| Formula | Space group | System | experiment | Theory | Remark | Result |
|---|---|---|---|---|---|---|
| IrTeBr | No. 160 | - | - | rVV10 | - | calculated VBM–CBM gap 1.01 eV |
| C6H6BIO2 | No. 2 | P = 1.5 GPa | C6H6BIO2 (P-1) at ambient pressure: volume = 12.37 Å³/atom (193 K, diffraction) | PET-OMat-S+D3(BJ) (machine-learned potential) | - | mean atomic volume 10.4 Å3/atom |
| ZnNiPt3 | No. 63 | spin-polarized, FM | - | optPBE-vdW | - | magnetic moment per atom 0.19 Bohr magnetons per atom |
| Fr2CuF5 | P4/mmm | - | - | GGA-PBEsol | doubtful: the average over energy may be far from the value at the Fermi level itself, and can even change the other way | density of electronic states g(E) within roughly 0.2 eV on either side of the Fermi level 0.478 states/eV per atom |